Sr3Mg4Si4 [Immm, #71], Fe interstitial by r2SCAN → Fe binding energy (one added atom) -2.38 eV, volume change on inserting one Fe atom 12.3 Å^3, difference in total cell magnetic moment (with minus without one interstitial Fe atom) 2.7 Bohr magnetons
ordered Mg0.75Cd0.25S [R-3m, #166] by r2SCAN+rVV10 → density ρ 3.59 g/cm³, energy relative to competing phases 22 meV per atom, cohesive energy 3.83 eV per atom
Mn3Co(100) slab [Cmcm, #63] by r2SCAN → surface energy γ 1.98 J/m²
black phosphorus [Cmce, #64] by r2SCAN+rVV10 → bulk modulus B 35 GPa; vs expt.: bulk modulus 29.8 GPa (A17 orthorhombic, 300 K, high-pressure powder XRD in diamond anvil cell)
Zr2Co17(0001) slab [P63/mmc, #194], slab: large by r2SCAN → O adsorption energy (r2SCAN) -1.731 eV
NaCa2IO6 [P21/c, #14] by HSE06 → calculated smallest direct gap 5.20 eV
BiZnVO5 [P21/c, #14], element: O, face: (1 0 -1) by r2SCAN+U → E_f(V_O) at the surface 3.58 eV
Zr2Al3(100) slab [Fdd2, #43], slab: large by RPBE → E_ads of OH (RPBE) -1.366 eV
podlesnoite (BaCa2(CO3)2F2) by r2SCAN+rVV10 → mean atomic volume 13.0 Å^3/atom; vs expt.: volume 13.27 Å³/atom (diffraction)
GaGe2Bi [I-42d] by r2SCAN+rVV10 → crystal elongation from the Wulff construction 1, flatness of the Wulff polyhedron 1.003, Wulff-shape surface energy Σγ_hkl A_hkl/ΣA_hkl 0.71 J/m², 5 nm particle formation energy 0.262 eV per atom, equilibrium morphology sphericity 0.94
Lu17PtAl6O36 [P1, #1] by r2SCAN → density ρ 8.79 g/cm³, energy relative to competing phases 72 meV per atom, cohesive energy 6.92 eV per atom
RuSbS [P21/c, #14] by evGW0 → calculated bandgap energy 1.39 eV
TmNi2Ge2 [I4/mmm], (105) surface, no spin by r2SCAN → surface energy γ 1.36 J/m²
BiPt2Te3 [P-3m1, #164] by r2SCAN → bulk modulus B 53 GPa
SrSnTeO6 [P312], (0001) surface by r2SCAN (remark: may be polar) → surface energy γ 2.09 J/m²
TiNbC2 [R-3m, #166], dilute-limit Ag incorporation by r2SCAN → Ag solution enthalpy 4.52 eV, heat of solution of silver at its solubility limit 4.52 eV, relaxation volume of the Ag solute 14.2 Å^3
TlCa2Cl5 [Cmcm, #63] by r2SCAN+rVV10 → formation energy -2.39 eV per atom
ScNi3Ga2 [P-3m1] by r2SCAN, harmonic → softest optical mode frequency at the Γ point (r2SCAN, negative for an unstable mode) 98 cm^-1, highest optical phonon frequency at the Gamma point calculated with r2SCAN without LO/TO splitting 271 cm^-1, lowest wavenumber of the cell-doubling phonons calculated with r2SCAN (negative if imaginary) -78 cm^-1, r2SCAN most negative phonon frequency (0 if no imaginary modes) -78 cm^-1, phonon cutoff frequency from r2SCAN 290 cm^-1
Y3AlC3 [Pmma, #51] by r2SCAN+rVV10 → shear modulus of elasticity 56 GPa, Young's modulus 138 GPa
Ba8Ca8Mo7TeF56 [P1], (10-1) surface by r2SCAN+U → surface energy γ 0.49 J/m²
LiNbO3-type zinc metastannate, Se interstitial by the study of a defect (r2SCAN, against HSE06's band edges) → ΔHf of the defect at EF = E_VBM + Eg/2 in its most favorable growth limit 2.09 eV, formation energy of the interstitial with the Fermi level at midgap, referenced to the pure element 2.09 eV
Ac4Pt3Te(100) slab [Amm2, #38] by r2SCAN → surface energy γ 0.61 J/m²
ordered Ge0.75Si0.25O2 [P3221, #154], Ni interstitial by r2SCAN, against HSE06's band edges → donor level below the CBM 1.13 eV, energy separation between the deepest defect level and the nearest band edge 2.70 eV
BiSbTe3 [P2/m, #10] by HSE06 → calculated bandgap energy 0.47 eV